Computed values

crystal & symmetry & system & functional & remark & result & lab value \\
\hline
Ge2SiN4 & Cc & -3% (010) biaxial strain & PBEsol & - & CBM effective mass 0.32 mₑ & - \\
Bi2FeAlO6 & R3 & +2.25% [0001] uniaxial strain & PBEsol & not the ground state & atomic volume 12 Å³ per atom & - \\
SnPtSe4 & - & sheet, both in-plane lattice constants changed by -1.2% & PBE & - & ionisation energy 5.4 eV & - \\
ReMoS4 & P-3m1 & in the unit cell of TaMoS4 & PBEsol & - & density of electronic states g(E) within roughly 0.4 eV on either side of the Fermi level 0.473 states/eV per atom & - \\
CdSiN2 & R3m & - & HSE06 & - & computed E_g 0.6 eV & - \\
magnesium germanium nitride & P-6m2 & - & MS2 & doubtful & density of electronic states g(E) within roughly 0.2 eV on either side of the Fermi level 0.068 states/eV per atom & - \\
MoRuN2 & P3m1 & at p = 5 GPa & r²SCAN & - & lattice parameter a 2.878 angstrom; cell parameter along the c axis 11.15 angstrom; mass density 9.344 g/cm3; mean nearest-neighbor separation 2.074 angstrom; shortest N nearest-neighbour distance 1.944 angstrom; maximum distance from N to its first-shell neighbors 2.283 angstrom & - \\
BiSbTe3 & Cc & - & PBE+D4 & - & computed E_g 0.0 eV & - \\
ordered Sc0.75Ga0.25N & P4/mmm & - & r²SCAN & - & minimum optical phonon frequency ω_min at the Γ point (imaginary modes negative) -76.14 1/cm & - \\
1T-hafnium disulfide & - & - & PBE+D3(BJ) & - & atomic volume 22 Å³ per atom & - \\
NbW3SSe7 & P3m1 & - & PBE+D3(BJ) & doubtful & density of electronic states g(E) within roughly 0.4 eV on either side of the Fermi level 0.217 states/eV per atom & - \\
cadmium oxide & P6_3mc & - & r²SCAN & - & atomic volume 16 Å³ per atom & CdO (Fm-3m): volume 12.94 Å³/atom (diffraction) \\
Ta2NbC3 & P-6 & in the unit cell of Ta2NbN3 & PBE & - & density of electronic states g(E) within roughly 0.2 eV on either side of the Fermi level 0.692 states/eV per atom & - \\
ordered Sc0.4In0.4Ga0.2N & R3m & +1.5% biaxial strain in (0001), no Poisson relaxation & TPSS & - & hole effective mass m_h* harmonically averaged over directions 0.685 mₑ & - \\
Pb2CdSeTe2 & P3m1 & at p = 3 GPa & r2SCAN+D3(BJ) & - & shear modulus (VRH average) 24.89 GPa; Young's modulus E in the Hill approximation 66.34 GPa; C11 95.94 GPa; C12 47.71 GPa; C13 55.31 GPa & - \\
CuAu-I ordered Ga0.5In0.5As & - & -0.5% (001) biaxial strain & LDA & without LO-TO splitting & top zone-centre optical mode 247 1/cm & - \\